Formula  Space group  System  expt.  Functional  Remark  Result
Mo15Sn2Se19  #167  (0001)-plane biaxial strain: -3%  -  r2SCAN  -  lattice constant a 9.466 Å; lattice constant c 60.49 Å; density 6.744 g/cm³; mean distance to the nearest neighbour 2.568 Å; shortest distance from Se to its first shell of neighbours 2.518 Å; longest distance from Se to its first shell of neighbours 2.819 Å
guanajuatite (Bi2Se3)  -  -  a = 11.83, b = 4.09, c = 11.62 Å (diffraction, on the paper's own axes); Bi2Se3 (trigonal, R-3m): density = 7.4 g/cm³  r2SCAN  -  lattice constant a 12.33 Å; lattice constant b 4.137 Å; lattice constant c 11.63 Å; density 7.329 g/cm³; mean distance to the nearest neighbour 2.770 Å; shortest distance from Se to its first shell of neighbours 2.715 Å
Ti3Co2Au3  P-62m  at 2 GPa  -  r2SCAN  -  lattice constant a 6.814 Å; lattice constant c 2.938 Å; density 11.98 g/cm³; mean distance to the nearest neighbour 2.569 Å; shortest distance from Co to its first shell of neighbours 2.515 Å; longest distance from Co to its first shell of neighbours 2.938 Å
Ag2AlGaSe4  #82  -  -  r2SCAN  -  lattice constant a 6.005 Å; lattice constant c 10.96 Å; density 5.279 g/cm³; mean distance to the nearest neighbour 2.465 Å; shortest distance from Ga to its first shell of neighbours 2.421 Å; longest distance from Ga to its first shell of neighbours 2.421 Å
ZrCo4Cu  F-43m  spins parallel  -  PBEsol  -  lattice constant a 6.643 Å; density 8.850 g/cm³; mean distance to the nearest neighbour 2.474 Å
MnFe8Ni3  Pmmm  at 10 GPa  -  r2SCAN  -  lattice constant a 3.960 Å; lattice constant b 3.984 Å; lattice constant c 8.479 Å; density 8.414 g/cm³; mean distance to the nearest neighbour 2.425 Å; shortest distance from Ni to its first shell of neighbours 2.426 Å
Ag3CuSe2  #155  -  Ag1.5Cu0.5Se (alloy, fcc, Fm-3m): density = 7.9 g/cm³ (573 K, X-ray diffraction)  r2SCAN  -  lattice constant a 7.271 Å; lattice constant c 8.343 Å; density 7.109 g/cm³; mean distance to the nearest neighbour 2.511 Å; shortest distance from Ag to another atom 2.722 Å
Sr2NF  #227  -  a = 10.692 Å (single crystal, single-crystal X-ray diffraction)  HSE06  -  lattice constant a 10.68 Å; density 4.547 g/cm³; mean distance to the nearest neighbour 2.622 Å
Lu3CuO6  #2  -  -  r2SCAN  -  lattice constant a 3.469 Å; lattice constant b 5.331 Å; lattice constant c 6.803 Å; density 9.246 g/cm³; mean distance to the nearest neighbour 2.018 Å; shortest distance from Cu to its first shell of neighbours 1.842 Å
Hf3NbC2Si2  #156  -  -  r2SCAN  -  lattice constant a 3.238 Å; lattice constant c 13.20 Å; density 9.816 g/cm³; mean distance to the nearest neighbour 2.375 Å
C14 YOs2  P63/mmc  +1.2% biaxial strain in the (0001) plane  unstrained YOs2 (MgZn2 type (C14), P63/mmc): a = 5.307, c = 8.786 Å  r2SCAN  -  lattice constant a 5.335 Å; lattice constant c 8.773 Å; density 14.42 g/cm³; mean distance to the nearest neighbour 2.779 Å; shortest distance from Y to its first shell of neighbours 3.118 Å; longest distance from Y to its first shell of neighbours 3.291 Å
Sc3IrZn2  #139  (001)-plane biaxial strain: +2%  -  r2SCAN  -  lattice constant a 4.741 Å; lattice constant c 19.35 Å; density 6.994 g/cm³; mean distance to the nearest neighbour 2.835 Å; shortest distance from Ir to its first shell of neighbours 2.817 Å; longest distance from Ir to its first shell of neighbours 2.878 Å
Co6PtPd  #123  -  -  PBEsol  -  lattice constant a 3.599 Å; lattice constant c 7.187 Å; density 11.68 g/cm³; mean distance to the nearest neighbour 2.540 Å; shortest distance from Pt to its first shell of neighbours 2.545 Å; longest distance from Pt to its first shell of neighbours 2.548 Å
CO2  #136  external pressure of 2 GPa  -  r²SCAN+rVV10  doubtful  lattice constant a 3.988 Å; change in volume -11.48 %
LaPt4CuGa2  #12  (001)-plane biaxial strain: +0.75%  -  r2SCAN  -  lattice constant a 7.430 Å; lattice constant b 4.286 Å; lattice constant c 9.175 Å; density 13.25 g/cm³; mean distance to the nearest neighbour 2.627 Å; shortest distance from La to its first shell of neighbours 3.126 Å
CaCuOTe  #129  -  -  r2SCAN  -  lattice constant a 3.943 Å; lattice constant c 11.82 Å; density 4.467 g/cm³; mean distance to the nearest neighbour 2.409 Å
In2SbAs  P-6m2  at 1 GPa  -  r2SCAN  -  lattice constant a 4.075 Å; lattice constant c 21.27 Å; density 6.943 g/cm³; mean distance to the nearest neighbour 2.904 Å; shortest distance from As to its first shell of neighbours 2.820 Å; longest distance from As to its first shell of neighbours 2.917 Å
Au8Zn2Al  #12  (100)-plane biaxial strain: -3%  -  r2SCAN  -  lattice constant a 15.12 Å; lattice constant b 4.005 Å; lattice constant c 6.233 Å; density 15.72 g/cm³; mean distance to the nearest neighbour 2.654 Å; shortest distance from Al to its first shell of neighbours 2.623 Å
Y5Zr3N8  R-3m  -  -  r2SCAN  -  lattice constant a 6.718 Å; lattice constant c 16.55 Å; density 6.392 g/cm³; mean distance to the nearest neighbour 2.346 Å
SrLa2SnO6  #146  -  -  HSE06  -  lattice constant a 5.987 Å; lattice constant c 15.25 Å; density 6.106 g/cm³; mean distance to the nearest neighbour 2.180 Å; shortest distance from La to its first shell of neighbours 2.332 Å; longest distance from La to its first shell of neighbours 2.601 Å
ZrNbSi2Bi2  #99  +1.2% [001] uniaxial strain  -  r2SCAN  -  lattice constant a 3.757 Å; lattice constant c 8.784 Å; density 8.817 g/cm³; mean distance to the nearest neighbour 2.793 Å; shortest distance from Si to its first shell of neighbours 2.656 Å; longest distance from Si to its first shell of neighbours 2.814 Å
ordered NiGe0.5Si0.5  #129  -  -  r2SCAN  -  lattice constant a 3.200 Å; lattice constant c 9.495 Å; density 7.450 g/cm³; mean distance to the nearest neighbour 2.317 Å
Sc3GaAl4N8  #8  (010)-plane biaxial strain: -2%  -  HSE06  -  lattice constant a 20.62 Å; lattice constant b 3.322 Å; lattice constant c 5.639 Å; density 3.794 g/cm³; mean distance to the nearest neighbour 1.915 Å; shortest distance from Ga to its first shell of neighbours 1.894 Å
ZrTi2Pt3Si3  #156  (0001)-plane biaxial strain: +2%  -  HSE06  -  lattice constant a 4.271 Å; lattice constant c 10.14 Å; density 8.873 g/cm³; mean distance to the nearest neighbour 2.527 Å; shortest distance from Ti to its first shell of neighbours 2.504 Å; longest distance from Ti to its first shell of neighbours 2.594 Å